Calculated properties

Formula, Space group, System, Theory, Remark, Static relative permittivity, measured
AgCl, "Pm-3m, #221", -, GGA-PBEsol, -, 26.6, "AgCl (cerargyrite, Fm-3m): static permittivity = 12.3"
GaAl5P3As3, "P3m1, #156", +2% biaxial (0001) strain at constant perpendicular cell length, r²SCAN, -, 10.6, -
ordered Ga0.2Al0.8P0.2As0.8, "R3m, #160", +2% biaxial (0001) strain at constant perpendicular cell length, r²SCAN, -, 11.0, -
Li4PCl, R-3m, "-4.5% biaxial strain in the (0001) plane, other dimensions held", GGA-PBEsol, doubtful, 12.7, -
zinc-blende AlP, -, +1% biaxial (110) strain at constant perpendicular cell length, GGA-PBEsol, -, 10.7, unstrained AlP (F-43m): static permittivity = 9.8 (300 K)
KH2PO3S, "Cm, #8", +3% biaxial (100) strain at constant perpendicular cell length, GGA-PBEsol, -, 7.4, -
Mg2SSe, P3m1, -, GGA-PBE, -, 7.1, -
tetragonal LiH2N, -, -3% (110) biaxial strain, r²SCAN, -, 6.1, -
Ba2ZrSnO6, "Fm-3m, #225", -, GGA-PBE, -, 28.0, -
InAl5As6, P3m1, -, GGA-PBEsol, doubtful, 12.5, -
BP, F-43m, on the lattice of BAs, r²SCAN, -, 9.0, unstrained BP (F-43m): static permittivity = 11
ordered Ga0.5Al0.5P, "Pmc2_1, #26", "under uniaxial strain of +2.4% in the [001] direction, other dimensions fixed", GGA-PBEsol, -, 11.8, -
MgGa2GeN4, "I-4, #82", +1.5% (110) biaxial strain, GGA-PBEsol, -, 10.3, -
hawleyite (CdS), -, at 8 GPa, GGA-PBEsol, doubtful, 8.8, "CdS (P63mc) at ambient pressure: static permittivity = 9.5 (single crystal, surface-wave substrate)"
ZnSiN2, "R3m, #160", -, GGA-PBE, doubtful, 11.4, -
ordered PbZr0.5Ti0.5O3, "P4mm, #99", -, GGA-PBEsol, -, 130.3, "PbZr0.5Ti0.5O3 (tetragonal perovskite, mainly c-axis oriented, slight rhombohedral content, P4mm): static permittivity = 250 (film, along c, 300 K, LCR meter)"